Calculated properties

Within r2SCAN, Si (space group C2/m) is found to have a cell parameter a of 13.85 angstrom, a length of lattice vector b of 3.847 angstrom and a length of lattice vector c of 6.339 angstrom.

Within PBE, Ga3Al3As5Sb (space group P3m1, No. 156) is found to have a cell parameter a of 4.125 angstrom and a length of lattice vector c of 20.21 angstrom.

Pb substituting for Ga (site 1 of 2) in InGaSb2 (space group R3m) (12.5% Pb) was studied in PBE, where its cell parameter a equals 4.587 angstrom, its length of lattice vector c equals 44.88 angstrom, its mean distance between the dopant and its 4 nearest neighbours equals 2.977 angstrom and its change in cell volume per atom equals 2.451 %.

Ag substituting for Cd in Cu2Cd Laves phase (space group P63/mmc) (25% Ag) was studied in PBE, where its cell parameter a equals 5.035 angstrom, its length of lattice vector c equals 8.068 angstrom, its mean distance between the dopant and its 16 nearest neighbours equals 2.958 angstrom and its change in cell volume per atom equals -1.353 %.

Within r2SCAN, TaPt3 (space group Pmmn, No. 59) is found to have a cell parameter a of 4.590 angstrom, a length of lattice vector b of 5.571 angstrom and a length of lattice vector c of 4.894 angstrom. When it is measured, a = 4.56, b = 5.538, c = 4.874 Å (diffraction, on the paper's own axes).

alpha-Hf was studied in PBEsol, where its cell parameter a equals 3.154 angstrom and its length of lattice vector c equals 4.997 angstrom. Experimentally, Hf (P63/mmc) has a = 3.195, c = 5.055 Å (hcp).

Sb substituting for As (site 3 of 5) in Al6PAs5 (space group Cm) (1 in 10) was studied in LDA, where its cell parameter a equals 20.75 angstrom, its length of lattice vector b equals 3.997 angstrom, its length of lattice vector c equals 6.925 angstrom, its mean distance between the dopant and its 4 nearest neighbours equals 2.574 angstrom and its change in cell volume per atom equals 2.187 %.

Substitutional Pb on the Al site (Pb_Al) in AlVC2 (space group P63mc, No. 186) (1 in 8) was studied in PBEsol, where its cell parameter a equals 3.316 angstrom, its length of lattice vector c equals 9.921 angstrom, its mean distance between the dopant and its 4 nearest neighbours equals 2.208 angstrom and its change in cell volume per atom equals 2.668 %.

HfTiN2 (space group Pmmn, No. 59) was studied in r2SCAN, where its cell parameter a equals 3.118 angstrom, its length of lattice vector b equals 4.390 angstrom and its length of lattice vector c equals 6.210 angstrom.

Ba2SrPbO (space group P4/mmm, No. 123) (under +3.6% of biaxial strain in the (001) plane) was studied in PBE, where its cell parameter a equals 5.704 angstrom and its length of lattice vector c equals 5.156 angstrom.

ZrNbCN (space group R3m, No. 160) was studied in r2SCAN, where its cell parameter a equals 3.208 angstrom and its length of lattice vector c equals 15.81 angstrom.

Substitutional Cd on the Ag site (Cd_Ag) in rock-salt AgCl (1 in 16) was studied in PBEsol, where its cell parameter a equals 5.470 angstrom, its mean distance between the dopant and its 6 nearest neighbours equals 2.688 angstrom and its change in cell volume per atom equals 1.423 %.

AuTl2 (space group I4/mcm, No. 140) was studied in PBE, where its cell parameter a equals 7.453 angstrom, its length of lattice vector c equals 5.723 angstrom, its D_calc equals 12.66 g cm⁻³, its mean NN distance equals 3.061 angstrom and its minimum distance between any two atoms equals 2.862 angstrom. When it is measured, a = 7.07, c = 5.55 Å (CuAl2 type (C16), metastable, splat cooled).

Within PBE, B2NP (space group P3m1, No. 156) is found to have a cell parameter a of 2.897 angstrom, a length of lattice vector c of 4.871 angstrom, a D_calc of 3.124 g cm⁻³, a mean NN distance of 1.700 angstrom and a minimum distance between any two atoms of 1.601 angstrom.

Na2CO3 (space group C2/m, No. 12) was studied in PBE, where its cell parameter a equals 8.959 angstrom, its length of lattice vector b equals 5.339 angstrom, its length of lattice vector c equals 6.144 angstrom, its D_calc equals 2.450 g cm⁻³, its mean NN distance equals 1.692 angstrom and its lattice parameter β (conventional cell) equals 102.2 deg. In the lab, it shows a = 8.92, b = 5.245, c = 6.05 Å (single crystal, 295 K, single-crystal X-ray diffraction, on the paper's own axes) and a density of 2.533 g/cm³ (monoclinic, 293 K).

Within r2SCAN, PbCd2SeTe2 (space group Cm, No. 8) is found to have a cell parameter a of 16.51 angstrom, a length of lattice vector b of 4.559 angstrom and a length of lattice vector c of 11.20 angstrom.

Substitutional La on the Th site (La_Th) in BaThBr6 (space group Pmma, No. 51) (1 in 4) was studied in r2SCAN+D3(BJ), where its cell parameter a equals 9.502 angstrom, its length of lattice vector b equals 4.528 angstrom, its length of lattice vector c equals 11.72 angstrom, its mean distance between the dopant and its 9 nearest neighbours equals 3.160 angstrom and its change in cell volume per atom equals 0.700 %.

Sb at a substitutional site (Sb_Te) in t-Te (3.7% Sb) was studied in PBE+D3(BJ), where its cell parameter a equals 4.337 angstrom and its length of lattice vector c equals 6.006 angstrom.

Substitutional In on the Mo site (In_Mo) in WMoC2 (space group P-3m1, No. 164) (11.1% In) was studied in LDA, where its cell parameter a equals 2.898 angstrom, its length of lattice vector c equals 5.643 angstrom, its mean distance between the dopant and its 6 nearest neighbours equals 2.302 angstrom and its change in cell volume per atom equals 1.531 %.

Within PBEsol, Mg2TeSe (space group R-3m, No. 166) is found to have a cell parameter a of 4.017 angstrom, a length of lattice vector c of 19.70 angstrom, a D_calc of 4.618 g cm⁻³, a mean NN distance of 2.811 angstrom and a mean nearest-neighbour (NN) distance of tellurium for a coordination number of 6 of 2.907 angstrom.

Within PBE+D3(BJ), SnCuO2 (space group P4mm, No. 99) is found to have a cell parameter a of 3.827 angstrom, a length of lattice vector c of 4.270 angstrom, a D_calc of 5.691 g cm⁻³, a mean NN distance of 2.024 angstrom and an average interlayer distance d of 4.270 angstrom.

Within PBE+D3(BJ), Nb substituting for Sn (next to 6 S) in SnSSe (space group P3m1) (1 in 8) is found to have a cell parameter a of 3.748 angstrom, a length of lattice vector c of 11.73 angstrom, a mean distance between the dopant and its 6 nearest neighbours of 2.509 angstrom and a change in cell volume per atom of -0.898 %.

Within PBEsol, substitutional Ge on the Ga site (Ge_Ga) in zinc-blende GaN (space group F-43m, No. 216) (1 in 16) is found to have a cell parameter a of 4.514 angstrom, a mean distance between the dopant and its 4 nearest neighbours of 1.901 angstrom and a change in cell volume per atom of 1.021 %.

Within PBEsol, Pt substituting for Co in hcp Co (space group P63/mmc) (1 in 36) is found to have a cell parameter a of 2.472 angstrom, a length of lattice vector c of 3.987 angstrom, a mean distance between the dopant and its 12 nearest neighbours of 2.508 angstrom and a change in cell volume per atom of 1.569 %.